DFT results

Formula & Space group & expt. & Theory & Remark & Result \\
\hline
hexagonal lanthanum oxysulfide & - & volume = 19.70 Å³/atom (diffraction) & PBE0 & - & volume 20 Å3/atom \\
rock-salt silver bromide & - & volume = 24.04 Å³/atom (diffraction) & HSEsol & - & volume 23 Å3/atom \\
α-bismuth(III) oxide & P2$_{1}$/c, no. 14 & volume = 16.51 Å³/atom (diffraction) & DFT-HSE06 & - & volume 17 Å3/atom \\
beta-sodium ferrite & - & NaFeO2 (R-3m): saturation moment per atom = 1.25 μB (in a saturating field, pulsed-field magnetization to 25 T) & rVV10 & in its own antiferromagnetic order & magnetic moment 0.0 μB per atom \\
Na2ZnGe2Se6 & I4/mcm & a = 7.757, c = 18.734 Å (293 K, diffraction) & revTPSS & - & unit-cell parameter a 7.815 angstrom; lattice parameter c 18.781 angstrom \\
fayalite (iron orthosilicate) & - & shear modulus = 50 GPa (fayalite), Young's modulus = 141 GPa (296 K, from the bulk modulus and Poisson's ratio measured by Chung), Poisson's ratio = 0.336 (olivine, single crystal, 298 K, Hill average of single-crystal constants, resonance) & DFT (LDA) & - & shear modulus (isotropic average) 57.6 GPa; isotropic Young's modulus 154 GPa; orientation-averaged Poisson's ratio 0.335; C$_{11}$ 181 GPa; C$_{12}$ 94.2 GPa; C$_{13}$ 146 GPa \\
CaCuP$_{2}$O$_{7}$ & P2$_{1}$/c, no. 14 & static permittivity = 7.33 (ceramic, at microwave frequency) & r2SCAN+D4, with HSE06's ε∞ & - & total (electronic + ionic) dielectric constant 8 \\
AuCu3-type TmPt$_{3}$ & - & volume = 16.48 Å³/atom (diffraction) & MS2 & - & volume 16 Å3/atom \\